Simulation summary

* cubic Sr₂ZrHfO₆ (Fm3̄m): HSE06@PBE computed electronic band gap 5.37 eV
* tetradymite-type Sb₂SeTe₂, +2% biaxial strain in the (0001) plane: PBE+D3(BJ) strain component in the direction normal to (0001) -2.198 %
* orthorhombic Hf₂SnGeO₈ (Cmmm), -1.5% biaxial strain in the (010) plane: r²SCAN hole effective mass (harmonic mean over directions) 1.728 m_e
* monoclinic PtPdGe₂ (P2₁): r²SCAN (remark: doubtful: it includes the strain energy of another functional's geometry) E_f -0.26 eV per atom
* tetragonal NdYAu₂Bi₄ (P4mm): MACE-MPA-0 (machine-learned potential) average volume per atom 27.3 Å^3/atom
* monoclinic Cd₄HfSnO₈ (P2/m), at 2.5 GPa: TPSS (remark: doubtful) hole effective mass (harmonic mean over directions) 2.112 m_e
* triclinic CsMnW₂O₈ (P1̄): PBE+U a-axis length 5.446 angstrom, b lattice parameter 5.611 angstrom, unit-cell edge length c 8.798 angstrom
* Zr2Nb3C2N3 (Cm), +3% uniaxial strain along [100]: GGA-PBE total DOS at the Fermi energy 0.364 states/eV per atom
* rhombohedral SnGeC₃ (R3m): PET-OMat-S (machine-learned potential) (remark: without LO-TO splitting) highest-frequency Γ mode without LO–TO splitting 1040 1/cm
* tetragonal Sr₂NbTiO₆ (P4/mmm): DFT-LDA mean density of states in a window of roughly ±0.2 eV centred on E_F 0.180 states/eV per atom
* orthorhombic VTa₃Si₄ (Pmm2): DFT-LDA density ρ 9.933 g/cm^3, average nearest-neighbor distance ⟨d_NN⟩ 2.570 angstrom, a-axis length 3.141 angstrom, b lattice parameter 7.886 angstrom, unit-cell edge length c 4.766 angstrom, avg. NN distance at the V site (10 neighbors) 2.665 angstrom
* GeSi5 (Imm2), +1.2% shear strain between [100] and [001]: GGA-PBE (remark: doubtful) electron effective mass m* 0.27 m_e
* Al2AsSb (P3m1): PET-OMat-S (machine-learned potential) (remark: without LO-TO splitting) highest-frequency Γ mode without LO–TO splitting 344 1/cm
* tetragonal CZTSe (Cu₂ZnSnSe₄) (I4̄2m), at 6 GPa: GGA-PBEsol (remark: without LO-TO splitting) highest-frequency Γ mode without LO–TO splitting 256 1/cm [experiment: Cu2ZnSnSe4 (I-4) at ambient pressure: highest zone-centre phonon = 236 cm⁻¹ (powder, Raman)]
* Rb5PI2 (P4/mmm): PET-MAD-S 1.6 (machine-learned potential) (remark: doubtful: it relaxed to a cell whose proportions differ from the given one's by over 8%) average volume per atom 57.7 Å^3/atom
* Zr2NbN3 (I4/mmm), +0.5% uniaxial strain along [001]: GGA-PBE a-axis length 3.202 angstrom, unit-cell edge length c 13.73 angstrom, density ρ 7.489 g/cm^3, average nearest-neighbor distance ⟨d_NN⟩ 2.238 angstrom, shortest Nb–neighbor distance in the first coordination shell 2.264 angstrom, largest Nb–ligand distance in the first coordination shell 2.307 angstrom